Task: estimate the PBEsol ΔSCF, scaled to measurement result for the cesium gadolinium iodide CsGdI4 [No. 57].
Answer: energy of the first 4f→5d absorption band of Ce³⁺ 3.27 eV and 5d-to-4f radiative transition energy of trivalent cerium 3.06 eV

Q: What does r2SCAN+U ΔSCF, scaled to measurement give for RbNa2Ba2H5Br2 [I4/mmm]?
A: The energy of the first 4f→5d absorption band of Ce³⁺ is 3.24 eV and the 5d-to-4f radiative transition energy of trivalent cerium is 2.62 eV.

Task: estimate the r2SCAN+U ΔSCF, scaled to measurement result for lanthanum oxybromide (LaOBr) [No. 129].
Answer: energy of the first 4f→5d absorption band of Ce³⁺ 3.52 eV and 5d-to-4f radiative transition energy of trivalent cerium 3.08 eV

Q: What does PBEsol ΔSCF, scaled to measurement give for GdBaO2F [No. 74]?
A: The energy of the first 4f→5d absorption band of Ce³⁺ is 3.12 eV and the 5d-to-4f radiative transition energy of trivalent cerium is 2.03 eV.

Task: estimate the r2SCAN+U ΔSCF, scaled to measurement result for KGdC2O6 [No. 15].
Answer: energy of the first 4f→5d absorption band of Ce³⁺ 3.50 eV and 5d-to-4f radiative transition energy of trivalent cerium 3.18 eV

Q: What does r2SCAN+U ΔSCF, scaled to measurement give for GdNaCs2HF5 [No. 38] (site: Gd1)?
A: The energy of the first 4f→5d absorption band of Ce³⁺ is 2.60 eV and the 5d-to-4f radiative transition energy of trivalent cerium is 2.28 eV.